When Sr3Zn2Sn2 (space group Immm) is calculated with r²SCAN, the volume is 31.0 Å³/atom.
When scheelite-type YVO4 is calculated with r²SCAN, the volume is 11.8 Å³/atom. Measurements on YVO4 (I41/amd) find a volume of 13.28 Å³/atom (diffraction).